Computed values

Formula, Symmetry, System, Theory, Result, experimental value
orthorhombic K2Cu2GeS4, C222, -, HSE06, theoretical energy gap 2.45 eV, K2Cu2GeS4 (monoclinic): band gap 2.3 eV (single crystal)
half-Heusler ZrPdPb, F-43m, -, r2SCAN, cell volume per atom 22.2 Å³/atom, -
Y2MgSe4, Fd-3m, -, PBE, magnetic moment 0.00 μB/atom, -
tetragonal Na2PtHgBi2, I-42d, spin polarization neglected, r2SCAN, formation enthalpy -0.31 eV/atom, -
monoclinic K2FeVBr6, P2_1/c, -, r²SCAN+U, largest atomic magnetic moment 3.65 μ_B; magnetization 0.29 T; energy of the lowest non-ferromagnetic order relative to the ferromagnetic state 1 meV per magnetic atom, -
LiNi2N, P4/mmm, -, r2SCAN, formation enthalpy -0.13 eV/atom, -
tetragonal Ti5NbCo2, P-4m2, -, PBE, formation enthalpy -0.14 eV/atom, -
hexagonal CoSe, P6_3mc, -, r²SCAN+rVV10, cell volume per atom 20.9 Å³/atom, CoSe (P63/mmc): volume 15.12 Å³/atom (diffraction)
monoclinic CuTa3S6, C2/m, -, r2SCAN, magnetic moment 0.00 μB/atom, -
orthorhombic CsCoScSe3, Cmcm, -, r²SCAN+rVV10, largest atomic magnetic moment 2.23 μ_B; magnetization 0.00 T; energy of the lowest non-ferromagnetic order relative to the ferromagnetic state -74 meV per magnetic atom, -
monoclinic La2NiZrO6, P2_1/c, -, PBE, ρ 6.50 g/cc; formation energy with respect to competing phases 75 meV/atom; E_coh 6.68 eV/atom, -
orthorhombic AgBiSBr2, Cmcm, -, optB86b-vdW, cell volume per atom 25.9 Å³/atom, -
cubic Cs2FeCl6, Fm-3m, -, r²SCAN+U, largest atomic magnetic moment 3.79 μ_B; magnetization 0.17 T; abs((N_↑ − N_↓)/(N_↑ + N_↓)) at E_F 99 %; energy of the lowest non-ferromagnetic order relative to the ferromagnetic state 12 meV per magnetic atom, -
Mn3ScAl4O12, Im-3, -, r²SCAN+U, magnetic moment 0.00 μB/atom, -
LiBH4, P31c, -, r2SCAN, ρ 0.74 g/cc; E_coh 3.20 eV/atom, LiBH4 (Pnma): density 0.67 g/cm³
NaSrPtH3, P63/mmc, -, HSE06, theoretical energy gap 1.37 eV, -
rhombohedral NiO, R-3m, -, r²SCAN+U, magnetic moment 0.00 μB/atom, -
monoclinic GePH2, C2, -, r2SCAN, theoretical energy gap 2.98 eV, -
SrMgVN3, P21, -, "a learned potential, on a structure that the potential relaxed and DFT didn't", "MLIP-relaxed volume (no DFT relaxation) 14.28 Å³/atom; ΔE_f with both energy and relaxation from an ML potential instead of DFT -1.040 eV/atom; energy relative to competing phases from a machine-learning potential, on a geometry optimized with the potential but not with DFT 35 meV/atom", -
CrSi2-type TaGe2, -, -, PBE, cell volume per atom 16.4 Å³/atom, volume 15.79 Å³/atom (diffraction)
rhombohedral Y2FePt3, R-3m, -, r2SCAN, largest atomic magnetic moment 3.09 μ_B; magnetization 0.30 T; abs((N_↑ − N_↓)/(N_↑ + N_↓)) at E_F 1 %; energy of the lowest non-ferromagnetic order relative to the ferromagnetic state 7 meV per magnetic atom, -
hexagonal AcHCl2, P6_3/mmc, -, HSE06, theoretical energy gap 5.57 eV, -
hexagonal TaNi6Al, P-6m2, -, r2SCAN, ρ 10.12 g/cc; formation energy with respect to competing phases 57 meV/atom; E_coh 5.29 eV/atom; DOS at E_F 0.39 per eV per atom, -
cubic Eu2CrTaO6, Fm-3m, -, HSE06, largest atomic magnetic moment 6.86 μ_B; magnetization 1.05 T; energy of the lowest non-ferromagnetic order relative to the ferromagnetic state -20 meV per magnetic atom, -
tetragonal Ba2CeSnO6, I4/m, -, r2SCAN, ρ 6.67 g/cc; formation energy with respect to competing phases -24 meV/atom; E_coh 5.80 eV/atom, -
orthorhombic Sc2Ir, Fddd, -, PBE, formation enthalpy -0.75 eV/atom, -
beta-Mn2V2O7, C2/m, "gap: HSE06, wavelength: 589, thickness: 500", r²SCAN+U, theoretical Kane energy at the minimum direct band gap 0.08 eV, -
tetragonal WMnB, P4/m, -, "r²SCAN with spin-orbit coupling, self-consistent", self-consistent r2SCAN magnetocrystalline anisotropy constant K 3.91 MJ/m³; MCA energy per magnetic atom calculated self-consistently with r²SCAN 0.812 meV, -
tetragonal MgAu6Sb, P4/mmm, -, "r²SCAN, from the elastic constants", longitudinal sound velocity v_l (polycrystalline average) 2.98 km/s; polycrystalline shear wave velocity v_s 0.83 km/s; elastic Debye temperature 99 K, -
tetragonal Cu2SiP2, I-42d, -, HSEsol, cell volume per atom 15.5 Å³/atom, -
trigonal Zn2Mn7S9, P3m1, -, r2SCAN, magnetic moment 0.00 μB/atom, -
monoclinic Ac2Ti3Si2O13, Pm, -, r2SCAN, magnetic moment 0.00 μB/atom, -